With PBEsol, we obtain for Cu₂InAlSe₄ (100) [I-42m, #121] (8.5 Å film) a mean nearest-neighbor separation of 2.399 Å, a vertical distance between the film's topmost and bottommost nuclei of 8.171 Å and a min. internuclear distance of 2.299 Å.

With r2SCAN, we obtain for a neutral vacant Pd site in PdAuO₂ [P6₃/mmc, #194] (32-atom cell) a mean outward displacement of first-shell atoms from the defect site of 0.134 Å and a largest displacement of a host atom of 0.157 Å.

Calculations on neutral Mg in an interstitial position in Ti₆Rh₇Al₁₆ [Fm-3m, #225] (29-atom cell) with r2SCAN yield a largest displacement of a host atom of 0.472 Å.

With r2SCAN, we obtain for Ti₆Al₇ [R-3m, #166] a lattice constant a of 5.135 Å and a cell parameter along the c axis of 27.39 Å.

Calculations on a neutral vacant N site (4-fold site) in BaTiN₂ [P4/nmm, #129] (32-atom cell) with DD-RSH-CAM (remark: doubtful: the moment doesn't fit the electron count, so bands are partly filled on this k-mesh) yield a theoretical widest gap in the density of states around EF of 0.503 eV, a theoretical highest occupied to lowest unoccupied eigenvalue gap of 0.000 eV, a total magnetic moment per cell of 0.500 μB and a largest atomic spin magnetic moment of 0.071 μB.

Calculations on In₄P₃As [P3m1, #156] with PBEsol yield an atomic volume of 26 Å^3/atom.

With r2SCAN, we obtain for EuIn₄ (110) [C2/m, #12] (8.8 Å film) a magnetization M of 1.5 μ_B/atom.

With r2SCAN, we obtain for Sr4Ni3PdSe8 [C2/m] an E_f of -1.2 eV/atom.

Calculations on the (001) surface of ZrNb2Mo2 [Cmcm] (4.7 Å film) with LDA yield an electronic DOS in a window of about ±0.2 eV centered on the Fermi energy of 1.238 states/eV per atom.

Calculations on L12 FePd₃ (311) (4.6 Å film) with r2SCAN (remark: doubtful) yield a near-EF spin polarization of -37.02 %.

With HSE06, we obtain for In₃Al₂AsSb₄ (100) [I-4m2, #119] (4.5 Å film) a specific surface energy of 0.4 J/m².

Calculations on Pt₅Ge (110) [C2/m, #12] (13.4 Å film) with HSE06 (remark: doubtful: it includes the strain energy of another functional's geometry) yield a specific surface energy of 1.6 J/m².

Calculations on Ga₄Al₃N₇ [Cm, #8] with PET-OMat-S (machine-learned potential) yield a polycrystalline shear modulus in the Voigt-Reuss-Hill approximation of 114.5 GPa, an E_Hill of 282.9 GPa, an isotropic Poisson ratio (VRH) of 0.235 and an empirical Vickers hardness estimate of 17.30 GPa.

With r2SCAN, we obtain for Cd₄S₃Te [Cm, #8] an electron band mass of 0.13 m_e.

With r2SCAN, we obtain for neutral O in an interstitial position in TaW₄N₅ [Cm, #8] (30-atom cell, from the pure elements) a formation energy E_f of 3.4 eV.

With rVV10, we obtain for ZrSnS2Te2 [Pm] an E_f of -0.7 eV/atom.

Calculations on Fe substituting for Cu in SrCu2B2O6 [I4/mcm] (1 in 8) with r2SCAN (remark: not the ground state; doubtful: the moment doesn't fit the electron count, so bands are partly filled on this k-mesh) yield a total magnetic moment per cell of 10.9 μB and a largest atomic spin magnetic moment of 3.424 μB.

With PBEsol, we obtain for LiGaPb₂O₆ (10-10) [P-31m, #162] (9.3 Å film) a VBM depth below vacuum of 6.4 eV.

With HSE06, we obtain for HgSrO₂ [R-3m, #166] an atomic volume of 20 Å^3/atom. Experimentally, HgSrO2 (P3221) has a volume of 20.14 Å³/atom (diffraction).

Calculations on a F-on-O substitution (site 1 of 3) in keatite (SiO₂) [P4₃2₁2, #96] (1 in 24) with MS-PBEl (remark: doubtful: it includes the strain energy of another functional's geometry) yield a substitution energy of 2.9 eV.

Calculations on Ba₃P₂S₈ [P-3m1, #164] with r2SCAN yield an atomic volume of 26 Å^3/atom.

With HSE06, we obtain for a neutral vacant Mg site in Mg₂Pt₉Sb [P4/mmm, #123] (24-atom cell, from the pure elements) (remark: doubtful: it includes the strain energy of another functional's geometry) a formation energy E_f of 3.8 eV.

Calculations on Pt₂Ag (100) [P2₁/m, #11] (8.1 Å film) with PBEsol yield an electronic DOS in a window of about ±0.2 eV centered on the Fermi energy of 1.202 states/eV per atom.

Calculations on Ag₃Rh₃Co₆Al₄ [Cm, #8] with HSEsol yield an electronic DOS in a window of about ±0.4 eV centered on the Fermi energy of 0.254 states/eV per atom, a near-EF spin polarization of -9.26 % and a largest atomic spin magnetic moment of 2.208 μB.